Formula  Symmetry  measured  Functional  Volume [Å^3/atom]
Ta2Se  P4/nmm, no. 129  volume = 18.67 Å³/atom (diffraction)  rev-vdW-DF2  18.9
CsHfAsSe  P21/m  -  r²SCAN  28.9
IrSi2  P4/mbm  -  r²SCAN  14.9
(H3O)NH4Ge2I6  R3  -  r2SCAN+rVV10  23.8
V3Ge2Si4  C222, no. 21  -  r²SCAN  13.1
In2Nb4N3  R-3m, no. 166  -  r²SCAN  14.0
TlGa25SbAs25  R3, no. 146  -  r2SCANh  23.0
Cs3Li2CuTe3  Cmme, no. 67  -  HSE06+D3  31.0
Cs3ErAs2  Ibam, no. 72  -  r²SCAN  43.1
ScAl3O6  R-3  -  r²SCAN  9.3
Ca3MgS4  R-3m  -  r²SCAN  21.6
PbBr2  Pca21, no. 29  PbBr2 (Pnma): volume = 30.34 Å³/atom (diffraction)  HSE06+D3  32.0